DFT results

| compound | symmetry | system | theory | remark | result | measured |
|---|---|---|---|---|---|---|
| In2O3 | C2/m | - | DFT-PBEsol | - | volume per atom 13.2 A^3/atom | In2O3 (R-3c): volume 12.61 Å³/atom (diffraction) |
| Sn8Cu5Au3 | P2/m | Ga replacing Sn (site 3 of 4), 6.25% Ga | DFT-PBEsol | - | density of electronic states g(E) within roughly 0.4 eV on either side of the Fermi level 0.340 states/eV per atom | - |
| SnSSe | P3m1 | two-dimensional (2D) nanosheet, 5 layers | PET-OMAD-S+D3(BJ) (machine-learned potential) | - | cleaving energy 0.57 J m⁻² | - |
| Ta2O5 | Pmmn | - | DFT-PBE | doubtful: it includes the strain energy of another functional's geometry | E_form -2.85 eV per atom | Ta2O5 (phase not stated): formation enthalpy -2091.6 kJ/mol (298 K) |